Calculated properties

Crystal, Symmetry, Theory, Remark, Result, expt.
orthorhombic Sr₅O₄Te, #63, G0W0 with the Bethe-Salpeter equation (from r2SCAN), -, computed optical gap by G0W0 and the Bethe-Salpeter equation 3.22 eV; energy of the lowest direct exciton by G0W0 and the Bethe-Salpeter equation 3.26 eV; computed binding energy of the exciton that the optical gap counts 0.35 eV, -
orthorhombic Na₃SbO, #36, G0W0 with the Bethe-Salpeter equation (from r2SCAN), "estimated for the indirect exciton, with the direct one at 1.81 eV", computed optical gap by G0W0 and the Bethe-Salpeter equation 1.75 eV, -
Cs2MgTe2, P42/mcm, G0W0 with the Bethe-Salpeter equation (from r2SCAN), -, computed optical gap by G0W0 and the Bethe-Salpeter equation 3.59 eV; energy of the lowest direct exciton by G0W0 and the Bethe-Salpeter equation 3.59 eV; computed binding energy of the exciton that the optical gap counts 0.29 eV, -
tetragonal HoVO₄ (holmium vanadate), #141, G0W0 with the Bethe-Salpeter equation (from r2SCAN), 4f levels left out, computed optical gap by G0W0 and the Bethe-Salpeter equation 4.22 eV; energy of the lowest direct exciton by G0W0 and the Bethe-Salpeter equation 4.22 eV; computed binding energy of the exciton that the optical gap counts 0.98 eV, band gap = 3.79 eV (optical absorption)
tetragonal KNaS₄, #122, G0W0 with the Bethe-Salpeter equation (from r2SCAN), "estimated for the indirect exciton, with the direct one at 2.85 eV", computed optical gap by G0W0 and the Bethe-Salpeter equation 2.77 eV, -
H2SiCO, Pnma, G0W0 with the Bethe-Salpeter equation (from r2SCAN), -, computed optical gap by G0W0 and the Bethe-Salpeter equation 6.84 eV; energy of the lowest direct exciton by G0W0 and the Bethe-Salpeter equation 6.84 eV; computed binding energy of the exciton that the optical gap counts 0.63 eV, -
orthorhombic Hf₅Sn₇O₂₄, #47, G0W0 with the Bethe-Salpeter equation (from r2SCAN), -, computed optical gap by G0W0 and the Bethe-Salpeter equation 4.11 eV; energy of the lowest direct exciton by G0W0 and the Bethe-Salpeter equation 4.11 eV; computed binding energy of the exciton that the optical gap counts 0.29 eV, -
monoclinic Sr₂₃HgSi₈O₄₀, #3, G0W0 with the Bethe-Salpeter equation (from r2SCAN), -, computed optical gap by G0W0 and the Bethe-Salpeter equation 4.14 eV; computed binding energy of the exciton that the optical gap counts 0.90 eV, -
triclinic Na₃Li(C₂O₄)₂, #2, G0W0 with the Bethe-Salpeter equation (from r2SCAN), -, computed optical gap by G0W0 and the Bethe-Salpeter equation 4.17 eV; computed binding energy of the exciton that the optical gap counts 3.06 eV, -
behierite (tantalum orthoborate), -, G0W0 with the Bethe-Salpeter equation (from r2SCAN), -, computed optical gap by G0W0 and the Bethe-Salpeter equation 4.99 eV; computed binding energy of the exciton that the optical gap counts 0.64 eV, -
monoclinic Cd₂Zn₂(SH)S₃Br, #11, G0W0 with the Wannier-Mott model (from r2SCAN), with the binding by the Wannier-Mott model, computed optical gap by G0W0 and the Bethe-Salpeter equation 3.23 eV; energy of the lowest direct exciton by G0W0 and the Bethe-Salpeter equation 3.23 eV, -
Rb2Si4O9, P63/m, G0W0 with the Bethe-Salpeter equation (from r2SCAN), "estimated for the indirect exciton, with the direct one at 7.85 eV", computed optical gap by G0W0 and the Bethe-Salpeter equation 7.46 eV, -
orthorhombic Mg₂AlGe₂P₅, #20, G0W0 with the Wannier-Mott model (from r2SCAN), "estimated for the indirect exciton, with the direct one at 2.45 eV, and with the binding by the Wannier-Mott model", computed optical gap by G0W0 and the Bethe-Salpeter equation 2.31 eV, -